First-principles data

In<sub>3</sub>P<sub>2</sub>As [C222]
functional: GFN1-xTB (tight binding)
shear modulus (Hill average): 21.03 GPa
Young's modulus (Hill average): 56.73 GPa
Poisson's ratio (Hill average): 0.349
Vickers hardness (empirical estimate): 3.176 GPa
longitudinal speed of sound in a polycrystal: 4.285 km/s
transverse speed of sound in a polycrystal: 2.066 km/s

In<sub>2</sub>AlSb<sub>3</sub> [I-4m2]
functional: PBE+D3
shear modulus (Hill average): 23.14 GPa
Young's modulus (Hill average): 59.27 GPa
elastic constant C11: 81.28 GPa
elastic constant C12: 20.02 GPa
elastic constant C13: 34.40 GPa
elastic constant C33: 64.99 GPa

PbGeO4 [Cmmm]
functional: SevenNet-l3i5+D3(BJ) (machine-learned potential)
shear modulus (Hill average): 67.62 GPa
Young's modulus (Hill average): 177.1 GPa
Poisson's ratio (Hill average): 0.309
longitudinal speed of sound in a polycrystal: 5.548 km/s
transverse speed of sound in a polycrystal: 2.914 km/s
elastic Debye temperature: 424.4 K

cubic Mg<sub>2</sub>Ge
functional: PBE+D3
shear modulus (Hill average): 44.64 GPa
Young's modulus (Hill average): 104.4 GPa
elastic constant C11: 111.4 GPa
elastic constant C12: 23.20 GPa
elastic constant C44: 45.01 GPa
Poisson's ratio (Hill average): 0.169
experiment: shear modulus = 46.9 GPa (single crystal, isotropic average of measured single-crystal elastic constants), C11 = 117.9 GPa, C12 = 23 GPa, C44 = 46.5 GPa

TiMo [Pm-3m]
functional: PET-OMat-S (machine-learned potential)
shear modulus (Hill average): 6.64 GPa
Young's modulus (Hill average): 19.66 GPa
elastic constant C11: 198.8 GPa
elastic constant C12: 152.4 GPa
elastic constant C44: 1.83 GPa
Poisson's ratio (Hill average): 0.480

CuAu-ordered GaAlAs<sub>2</sub>
functional: GFN1-xTB (tight binding)
shear modulus (Hill average): 29.34 GPa
Young's modulus (Hill average): 76.00 GPa

Ga3PBiSb [Imm2]
functional: PET-OMat-S (machine-learned potential)
shear modulus (Hill average): 28.09 GPa
Young's modulus (Hill average): 70.31 GPa

Sc<sub>2</sub>GaAlO<sub>6</sub> [R3], at the lattice parameters of In<sub>2</sub>GaAlO<sub>6</sub>
functional: SevenNet-0+D3(BJ) (machine-learned potential)
shear modulus (Hill average): 78.23 GPa
Young's modulus (Hill average): 201.5 GPa
elastic constant C11: 289.9 GPa
elastic constant C12: 121.9 GPa
elastic constant C13: 90.87 GPa
elastic constant C33: 247.1 GPa

gamma-GaSe [R3m]
functional: LDA
shear modulus (Hill average): 19.17 GPa
Young's modulus (Hill average): 47.80 GPa
elastic constant C11: 104.1 GPa
elastic constant C12: 27.32 GPa
elastic constant C13: 12.44 GPa

IrPtCu [P3m1]
functional: PET-OMat-S (machine-learned potential)
shear modulus (Hill average): 96.28 GPa
Young's modulus (Hill average): 253.9 GPa
elastic constant C11: 408.4 GPa
elastic constant C12: 169.5 GPa
elastic constant C13: 152.9 GPa
elastic constant C33: 342.8 GPa

LiScO<sub>2</sub> [P4<sub>1</sub>2<sub>1</sub>2]
functional: MACE-MPA-0 (machine-learned potential)
shear modulus (Hill average): 17.58 GPa
Young's modulus (Hill average): 47.53 GPa
elastic constant C11: 64.74 GPa
elastic constant C12: 54.55 GPa
elastic constant C13: 37.57 GPa
elastic constant C33: 92.65 GPa

MgCu<sub>5</sub>O<sub>6</sub> [Cm]
functional: MACE-MPA-0 (machine-learned potential)
shear modulus (Hill average): 16.76 GPa
Young's modulus (Hill average): 48.14 GPa
Poisson's ratio (Hill average): 0.436
longitudinal speed of sound in a polycrystal: 5.351 km/s
transverse speed of sound in a polycrystal: 1.800 km/s
elastic Debye temperature: 268.4 K

AuCuIn<sub>4</sub> [I422]
functional: MACE-MPA-0 (machine-learned potential)
shear modulus (Hill average): 13.02 GPa
Young's modulus (Hill average): 36.44 GPa
elastic constant C11: 80.05 GPa
elastic constant C12: 49.93 GPa
elastic constant C13: 48.51 GPa
elastic constant C33: 89.91 GPa

Ga<sub>2</sub>Al<sub>3</sub>BSb<sub>6</sub> [P3m1]
functional: PET-OMAD-S (machine-learned potential)
shear modulus (Hill average): 28.88 GPa
Young's modulus (Hill average): 73.44 GPa
elastic constant C11: 90.99 GPa
elastic constant C12: 36.27 GPa
elastic constant C13: 26.88 GPa
elastic constant C33: 121.2 GPa

CoAgCu<sub>6</sub> [P4/mmm]
functional: SevenNet-0 (machine-learned potential)
shear modulus (Hill average): 34.70 GPa
Young's modulus (Hill average): 95.38 GPa
elastic constant C11: 156.4 GPa
elastic constant C12: 112.7 GPa
elastic constant C13: 113.8 GPa
elastic constant C33: 144.6 GPa

K<sub>4</sub>Bi<sub>3</sub> [Cmcm]
functional: PET-OMat-S (machine-learned potential)
shear modulus (Hill average): 7.40 GPa
Young's modulus (Hill average): 18.57 GPa
Poisson's ratio (Hill average): 0.254
longitudinal speed of sound in a polycrystal: 2.311 km/s
transverse speed of sound in a polycrystal: 1.327 km/s
elastic Debye temperature: 124.1 K